Simulation summary

Within PBE, a substitutional Ti impurity at the Fe site in ScBi2FeO6 in R3, rhombohedral (1-in-4 replacement) is found to have a lattice constant a of 5.725 Å, a lattice constant c of 14.39 Å, a mean distance from the doped site to its 6 nearest neighbours of 2.018 Å and a change in volume per atom of 0.265 %.

A 2D slab of tolbachite (CuCl2) (4L) was studied in PBE+D3(BJ), where its net moment equals 0.33 μB/atom.

Within LAK, a substitutional Pt impurity at the Ir site in A15 Ti3Ir (1-in-8 replacement) is found to have a density of states within about 0.4 eV of the Fermi level of 1.101 states/eV per atom.

The (11-20) surface of ZrSiC2 in R3m, rhombohedral (d_slab = 8.2 Å) was studied in PBEsol, where its mean distance to the nearest neighbour equals 1.936 Å, its distance between the film's outermost nuclei equals 6.971 Å and its shortest distance between two atoms equals 1.817 Å.

A 2D slab of 6R-TaS2 in R3m, rhombohedral (4L) was studied in PBE+D3(BJ) (remark: doubtful), where its work function equals 5.91 eV. Experiment gives TaS2 (P63/mmc) a work function of 5.6 eV.

Within HSE06@PBE, Ge2SiN4 in P21/m is found to have a calculated smallest direct gap of 4.318 eV.

Within LDA, a neutral As interstitial in Ga4AlAs5 in Cm (30-atom cell) is found to have a calculated widest gap near the Fermi level of 0.330 eV and a calculated gap between filled and empty levels of 0.000 eV. Experimentally, Al0.2Ga0.8As (alloy, F-43m) has a band gap of 1.76 eV (film, low temperature, -400 mV bias, photocurrent onset).

Within PBE, Ge2SiC in P3m1 is found to have a density of states within about 0.2 eV of the Fermi level of 0.171 states/eV per atom and a mean Fermi velocity of 4.492 10⁵ m/s.

A neutral N interstitial in NiCuAl in P3m1, trigonal (27-atom supercell, referenced to the pure elements) was studied in MS2 (remark: doubtful: it includes the strain energy of another functional's geometry), where its defect formation energy equals 0.70 eV.

Within MACE-MPA-0 (machine-learned potential), FeCoPt6Ni4 in I4/mmm, tetragonal is found to have a transverse speed of sound in a polycrystal of 2.350 km/s and an elastic Debye temperature of 328.7 K.

The neutral Ga vacancy (site 1 of 2) in Sc3Ga2AlN6 in Cm, monoclinic (supercell size: 36 atoms) was studied in PBE, where its calculated widest gap near the Fermi level equals 1.952 eV and its calculated gap between filled and empty levels equals 0.000 eV.

A substitutional W impurity at the Nb site in TaNbO5 in Pm, monoclinic (1-in-4 replacement) was studied in AM05, where its calculated widest gap near the Fermi level equals 1.431 eV and its calculated gap between filled and empty levels equals 0.000 eV.

Within PBEsol, Co3RuSi8 in Pm-3m, cubic (remark: doubtful: it includes the strain energy of another functional's geometry) is found to have an energy of mixing from CoSi2 and RuSi2 in the Fm-3m structure of 7.597 meV/atom.

The (100) surface of RuCuAl4 in I422, tetragonal (d_slab = 11.9 Å) was studied in r2SCAN, where its mean distance to the nearest neighbour equals 2.479 Å, its distance between the film's outermost nuclei equals 9.967 Å and its shortest distance between two atoms equals 2.414 Å.

ZnGeCl6 in C2, monoclinic was studied in rev-vdW-DF2, where its energy of formation equals -1.02 eV/atom.

A sheet of VSSe was studied in PW91, where its density of states within about 0.4 eV of the Fermi level equals 0.607 states/eV per atom, its spin polarisation near the Fermi level equals 9.03 % and its largest spin moment on one atom equals 0.628 μB.

A 2D slab of PbSnI2Br2 was studied in HSEsol, where its ionization energy equals 6.85 eV.

Within rev-vdW-DF2, a 2D slab of PbBr2 in Cmce, orthorhombic (1L nanosheet) is found to have a mean distance to the nearest neighbour of 3.062 Å, a height between the outermost atoms of 3.416 Å and a lattice constant a of 4.402 Å.

Within PBEsol, Zn5CdS2Se4 in R3 is found to have a mean electron mass of 0.11 m_e.

Within r2SCAN, Sb substituting for Te in a sheet of WTe2 (under +1% of biaxial strain in its plane, 12.5% Sb) (remark: doubtful) is found to have a work function of 4.79 eV.

A 2D slab of Ge2BiSb3Te8 in Pm, monoclinic (1L nanosheet) was studied in HSE06@PBE (remark: doubtful), where its ionization energy equals 4.69 eV.

Within PBEsol, EuMnCoAs2 in I-4m2 is found to have a lattice constant a of 3.930 Å and a lattice constant c of 10.53 Å.

Within PBEsol, Si substituting for As in Mg2AsCl in P3m1 (under -1.2% of biaxial strain in the (0001) plane (on the ordered crystal's own axes), 1 in 9) is found to have a calculated widest gap near the Fermi level of 0.770 eV and a calculated gap between filled and empty levels of 0.000 eV.

Within r2SCAN, BaSrTi2O6 in Amm2, orthorhombic is found to have a lattice constant a of 3.945 Å, a lattice constant b of 7.901 Å and a lattice constant c of 7.988 Å.

The (11-20) surface of Pb3SSeTe in P3m1, trigonal (d_slab = 4.3 Å) was studied in PBEsol, where its calculated smallest direct gap equals 1.575 eV.

ordered Cd0.25Zn0.75O in Cm, monoclinic was studied in PBE, where its mean electron mass equals 0.11 m_e.

Within PBEsol, the neutral Co vacancy (site 1 of 2) in LiCo2 in P6_3/mmc, hexagonal (36-atom simulation cell, Li-rich chemical potentials) is found to have a defect formation energy of 1.59 eV.

Within LDA, a substitutional C dopant (site 2 of 2) in R8 Si in R-3, rhombohedral (1-in-32 replacement) (remark: doubtful: it includes the strain energy of another functional's geometry) is found to have a substitution energy of 1.61 eV.

Within optB88-vdW, the (001) surface of Sn4Ge3 in C2/m, monoclinic (d_slab = 6.1 Å) (remark: doubtful: it includes the strain energy of another functional's geometry) is found to have a surface energy of 0.37 J/m2.

The (100) surface of CsRbSe in P4/nmm, tetragonal (d_slab = 8.6 Å) was studied in PW91, where its electron affinity equals 1.04 eV.

Within PBE, a (001) film of NiH (about 7 Å thick, with Co for the outermost Ni) is found to have a work function of 4.77 eV.

The (11-20) surface of Nb3CN2 in P-6m2, hexagonal (d_slab = 9.0 Å) was studied in r2SCAN+D3(BJ), where its work function equals 4.11 eV.